Crystal  Space group  Case  Method  Remark  Result  experimental value
trigonal ordered ZrSe0.5Te1.5  P3m1  +3% shear strain between [11-20] and [0001]  PBE  -  DOS within ~0.2 eV of EF 0.297 states/eV per atom  -
zinc chloride  -  2D sheet, -2% biaxial strain in its plane  AM05  -  mean in-plane stress (σxx + σyy)/2 (negative in compression) -1.356 N/m  -
orthorhombic Hf2Mo2CN  Cmmm  +2% biaxial strain in the (010) plane  PBEsol  -  calculated energy gap 0.00 eV  -
RuCoSi4  P4/mmm  -  PBEsol  -  DOS within ~0.2 eV of EF 0.439 states/eV per atom  -
InN  P63/mmc  -  PBEsol  -  volume per atom 12.9 Å^3/atom  InN (P63mc): volume 15.39 Å³/atom (diffraction)
double perovskite Ba2ZnMoO6  -  at 16 GPa  r2SCAN  -  calculated energy gap 2.40 eV  -
trigonal Cr4TiCN4  P3m1  -  PBE  doubtful  DOS within ~0.2 eV of EF 0.624 states/eV per atom  -
D019 Fe3Ge  P63/mmc  -  revTPSS  -  DOS within ~0.2 eV of EF 0.549 states/eV per atom; spin polarisation near the Fermi level -23.14 %; highest spin moment of any atom 2.172 μB  ordered moment 2 μB (hexagonal kagome, Mn3Sn type, for Fe)
trigonal CdSnSeTe  P3m1  on the lattice of CdZnSeTe  r2SCAN  without LO-TO splitting  highest Γ-point phonon frequency 223 1/cm  -
hexagonal W4Mo3N7  P-6m2  +1.2% biaxial strain in the (11-20) plane  CHGNet 0.3.0 (machine-learned potential)  -  elastic strain energy 3.714 meV atom⁻¹; half-trace of the in-plane stress tensor (compression negative) 4.717 GPa  -
Hf2NbO6  P-3m1  -2.4% uniaxial strain along [0001]  PBE  -  elastic strain energy 3.365 meV atom⁻¹; uniaxial stress (tension positive) -3.845 GPa  -
NbWReS6  -  2D sheet, -1% uniaxial strain in its plane, at right angles to a shortest lattice vector  PBE  -  electron affinity 4.43 eV  -
tetragonal ordered Sn0.0625Ge0.0625Si0.875  P-42m  -  PET-MAD-S 1.6 (machine-learned potential)  -  minimum optical phonon frequency ω_min at the Γ point (imaginary modes negative) 90.30 1/cm  -
trigonal ordered Cd0.5Hg0.5Se0.5Te0.5  P3m1  -3% biaxial strain in the (0001) plane  TPSS  -  elastic strain energy 12.98 meV atom⁻¹; half-trace of the in-plane stress tensor (compression negative) -2.114 GPa  -
rhombohedral Pd3AgSn  R3m  -  SCAN  -  DOS within ~0.2 eV of EF 0.841 states/eV per atom  -
rhombohedral Co3NiSi4  R3  +2% biaxial strain in the (11-20) plane  PBE  -  DOS within ~0.2 eV of EF 0.408 states/eV per atom  -